Compound & Symmetry & observed & Theory & Result \\
\hline
Rb$_{3}$HSe$_{2}$O$_{8}$ & C2/c, monoclinic & - & r²SCAN & VB1–VB2 splitting 0.00 eV \\
Mg2IrAu & P4/mmm & - & r²SCAN & Mg–Ir nearest-neighbor distance 2.69 Å; Mg–Au nearest-neighbor distance 2.80 Å \\
La$_{4}$SiTe$_{2}$Se & P2/m, monoclinic & - & r2SCAN+rVV10 & La–Si nearest-neighbor distance 3.01 Å; La–Se nearest-neighbor distance 3.08 Å; La–Te nearest-neighbor distance 3.24 Å \\
C8H10CdClN5O2S2 & P2_1 & - & r2SCAN+rVV10 & electron effective mass along the a axis 0.93 m_e; b-axis electron effective mass 2.0 m_e; effective mass of electrons along the ab-plane normal 13 m_e \\
Y2H2BrCl3 & P3m1 & - & HSE & calculated VBM–CBM gap 5.12 eV \\
Tl2PuO2Cl4 & C2/m & - & r2SCAN+rVV10 & elastic tensor component C$_{44}$ 12.0 GPa; elastic tensor component C$_{55}$ 3.4 GPa; elastic tensor component C$_{66}$ 9.5 GPa; elastic tensor component C$_{15}$ 1.7 GPa; elastic tensor component C$_{25}$ 4.1 GPa; elastic tensor component C$_{35}$ 2.3 GPa \\
Ag$_{6}$ZnAl$_{5}$ & C2/m, monoclinic & - & r²SCAN & volume per atom 16.1 Å^3/atom \\
C$_{7}$H$_{6}$ClNO$_{5}$ & P2$_{1}$, monoclinic & - & r2SCAN+rVV10 & density of states effective mass for electrons 6.1 m_e; effective density of states for electrons at room temperature 3.8e+20 per cm³; energy difference between the first and second conduction bands 0.00 eV; effective hole mass 35 m_e; hole DOS mass m$_{dh}$ 23 m_e; N$_{V}$ (300 K) 2.9e+21 per cm³ \\
Sr$_{4}$NiTaO$_{8}$ & Cmmm, orthorhombic & - & r2SCAN+U & net magnetization 0.060 T \\
ZrF4 & P42/m & - & r²SCAN & pressure derivative of the band gap 16.2 meV/GPa; calculated band-gap deformation potential dE_g/d ln V -1.72 eV; calculated direct-gap volume deformation potential a$_{V}$ -1.73 eV; bulk modulus B 106 GPa \\
LiCa$_{2}$AcSe$_{4}$ & P2/m, monoclinic & - & r2SCAN+rVV10 & average electron effective mass 0.45 m_e \\
TlCdMnCl$_{5}$ & C2/c, monoclinic & - & r2SCAN+U+rVV10 & modulus of the Mn atomic spin moment with SO coupling 4.33 Bohr magnetons \\
C$_{6}$H$_{2}$BrClI$_{2}$ & P2$_{1}$, monoclinic & - & r2SCAN+rVV10 & energy above hull (E$_{hull}$) 288 meV atom⁻¹; cohesive energy per atom 4.58 eV atom⁻¹; ρ$_{calc}$ 3.28 g/cm3; formation energy E$_{f}$ calculated with spin–orbit coupling (SOC) 0.140 eV atom⁻¹ \\
KLiMnBr$_{6}$ & P312, trigonal & - & r2SCAN+U+rVV10 & E$_{VBM}$ − E$_{VBM}$(opposite spin) 0.08 eV; spin splitting between the conduction band edges 2.30 eV \\
KCuHfF$_{7}$ & Cmcm, orthorhombic & volume = 13.37 Å³/atom (diffraction) & r²SCAN & volume per atom 13.2 Å^3/atom \\
Rb$_{2}$PaU$_{2}$Se$_{6}$ & C2/m, monoclinic & - & r2SCAN+rVV10 & energy above hull (E$_{hull}$) 17 meV atom⁻¹; cohesive energy per atom 4.96 eV atom⁻¹; ρ$_{calc}$ 5.97 g/cm3; formation energy E$_{f}$ calculated with spin–orbit coupling (SOC) -1.604 eV atom⁻¹ \\